Calculated properties

Task: estimate the DFT-PBE result for Ge1 O6 Si2 [C2].
Answer: V/N 14 Å3/atom

Task: estimate the DFT-PBEsol result for TaMo5 [P4/mmm].
Answer: V/N 16 Å3/atom

Q: What does WC give for Ge3 Mg2 O8 Sn3 [Pm]?
A: The V/N is 14 Å3/atom.

Q: What does DFT-PBEsol give for Cd2SSe [R3m]?
A: The V/N is 26 Å3/atom.

Task: estimate the DFT-PBE result for diamond-cubic Ge [Fd-3m].
Answer: V/N 24 Å3/atom
When Ge (Fd-3m) is measured, the volume is 22.64 Å³/atom (298 K, diffraction).

Q: What does DFT (LDA) give for Al6 Ge1 Si1 [P-6m2]?
A: The V/N is 16 Å3/atom.

Q: What does Stillinger-Weber (force field) give for Se2 Te3 Zn5 [R3m]?
A: The V/N is 26 Å3/atom.

Q: What does PET-MAD-S 1.6 (machine-learned potential) give for C3 Nb1 Ta2 [R32]?
A: The V/N is 12 Å3/atom.

Q: What does PET-MAD-S 1.6 (machine-learned potential) give for Pd4 S1 [P-421c]?
A: The V/N is 15 Å3/atom.

Task: estimate the rev-vdW-DF2 result for Sc2 Se2 Te1 [R3m].
Answer: V/N 25 Å3/atom

Task: estimate the PBE+D3(BJ) result for HfZrTaSe6 [Cm].
Answer: V/N 23 Å3/atom

Task: estimate the DFT-PBE result for fluorite-type TiH2.
Answer: V/N 7 Å3/atom
Experiment gives it a volume of 7.25 Å³/atom (diffraction).

Task: estimate the SCAN result for C3 Hf5 N3 Zr1 [Cm].
Answer: V/N 12 Å3/atom

Q: What does PET-OMAD-S (machine-learned potential) give for Al2 Ga5 In3 Sb10 [Pm]?
A: The V/N is 30 Å3/atom.

Q: What does DFT-PBE give for Co [Fm-3m]?
A: The V/N is 11 Å3/atom.
Experimentally, it has a volume of 11.13 Å³/atom (diffraction).

Task: estimate the DFT-PBEsol result for C5 Ta4 W1 [C2/m].
Answer: V/N 11 Å3/atom